Task: estimate the HSE06, as a correction to r²SCAN+rVV10 result for the (001) surface of Hg3BeTe4 in I-42m (remark: about 0.5 eV more on a face of like energy).
Answer: ionisation potential at the HSE06 level 5.01 eV and EA (HSE06, most stable surface) 3.99 eV

Q: What does r²SCAN give for CoIn8P7F48 in P-1?
A: The shear modulus G is 5 GPa and the elastic modulus is 14 GPa.

Task: estimate the r²SCAN, without spin-orbit coupling, at 300 K result for CdCa2P2 in Cmc21.
Answer: conduction-band density of states effective mass 0.76 m_0 and m*_DOS,h 0.63 m_0

Task: estimate the r²SCAN+rVV10 result for Y2CaS4 in Pnma.
Answer: heat of formation -2.45 eV/atom

Task: estimate the r²SCAN result for Cu6Si in R-3m.
Answer: magnetic moment per atom 0.00 μB per atom

Q: What does RPBE give for the (001) surface of IrRu2 in Cmcm (remark: on (001), next to Ru)?
A: The RPBE activation energy for N2* dissociation is 2.03 eV, the RPBE energy barrier for dissociative chemisorption of N2(g) is 1.65 eV, the RPBE energy of N2 fragments coadsorbed on neighboring sites is 0.77 eV and the transition-state energy ETS for dissociative adsorption of N2 with the RPBE functional is 1.654 eV.

Q: What does r²SCAN+U+rVV10 give for beta-CuB4O7?
A: The largest local moment is 0.76 μ_B, the saturation magnetic polarisation Js is 0.00 T and the energy of the lowest non-ferromagnetic order relative to the ferromagnetic state is -7 meV per magnetic atom.

Task: estimate the r²SCAN result for Sn4Zr11FeO32 in P1.
Answer: heat of formation -3.08 eV/atom

Task: estimate the r²SCAN+rVV10 result for KPt2S3 in P-3m1.
Answer: magnetic moment per atom 0.00 μB per atom

Task: estimate the r²SCAN result for Ca3Au5 in P-62m.
Answer: cell volume per atom 22.8 Å3/atom

Q: What does r²SCAN give for the (10-1) surface of As2Se5 in P-1 (remark: perhaps lowered by a distortion)?
A: The surface formation energy is 0.18 J m-2.

Task: estimate the RPBE result for the (001) surface of NiCaSr in P21/m.
Answer: RPBE-calculated adsorption energy E_ads for CO -0.62 eV

Q: What does r²SCAN give for InMnCo2 in Fm-3m?
A: The heat of formation is 0.03 eV/atom.

Task: estimate the r²SCAN result for AuNi3Si6 in R-3m.
Answer: magnetic moment per atom 0.00 μB per atom

Q: What does r²SCAN give for Zr3Al4C6 in R-3m?
A: The shear modulus G is 143 GPa and the elastic modulus is 346 GPa.

Task: estimate the HSE result for CaIn2P2 in P63/mmc.
Answer: calculated E_gap 1.13 eV

Q: What does the study of a defect (r²SCAN, against HSE06's band edges) give for a Mg(i) center in BiY3O6 in R-3?
A: The ΔHf of the defect at EF = E_VBM + Eg/2 in its most favorable growth limit is 3.76 eV and the formation energy of the interstitial with the Fermi level at midgap, referenced to the pure element is 0.02 eV.

Q: What does QSGW with the vertex give for 1T-ZrSe2 in P-3m1?
A: The fundamental gap from vertex-corrected quasiparticle self-consistent GW is 1.29 eV and the smallest direct gap in vertex-corrected quasiparticle self-consistent GW is 2.09 eV.
As measured, it has a band gap of 1.2 eV and a smallest direct gap of 1.61 eV.

Q: What does r²SCAN+rVV10 give for HfSeI in P42/mmc?
A: The heat of formation is -1.25 eV/atom.

Task: estimate the GGA-PBEsol result for Fe4NbMg in F-43m.
Answer: magnetic moment per atom 0.94 μB per atom

Q: What does r²SCAN+rVV10 give for Bi3Te2Se in P-3m1?
A: The magnetic moment per atom is 0.00 μB per atom.

Task: estimate the optB86b-vdW result for Al16BiSb15O48 in R3.
Answer: magnetic moment per atom 0.00 μB per atom

Q: What does r²SCAN give for WHf2Si2 in P4/mbm?
A: The heat of formation is -0.74 eV/atom.

Task: estimate the r²SCAN result for In2Ag5O6 in P-31m.
Answer: magnetic moment per atom 0.00 μB per atom

Task: estimate the r²SCAN result for the (10-11) surface of K3TlTe2O6 in P-3.
Answer: ionization potential (IP) 4.61 eV

Task: estimate the the study of a defect (r²SCAN+rVV10, against HSE06's band edges) result for a Cr(In) center in wurtzite InSb.
Answer: ΔHf of the defect at EF = E_VBM + Eg/2 in its most favorable growth limit 1.38 eV

Task: estimate the r²SCAN+U, at the ground state's structure result for GdK3Br3Cl3 in P21.
Answer: estimated depth of the Ce³⁺ 5d level below the conduction band edge 1.04 eV

Q: What does RPBE give for the (111) surface of Al16Rh7Zr6 in Fm-3m (slab: large)?
A: The E_ads(H) from RPBE is -1.295 eV.

Task: estimate the r²SCAN result for the (11-22) surface of LuPtP in P-6m2.
Answer: surface formation energy 1.29 J m-2

Task: estimate the r²SCAN result for InPd in Pm-3m.
Answer: mean E_vac for a set of vacancies 0.31 eV

Task: estimate the r²SCAN result for CrHf48Mg15N16 in Fmm2.
Answer: calculated E_gap 0.00 eV

Q: What does r²SCAN give for Ti3AlCa4Si4O19F in P-1?
A: The incompressibility is 137 GPa.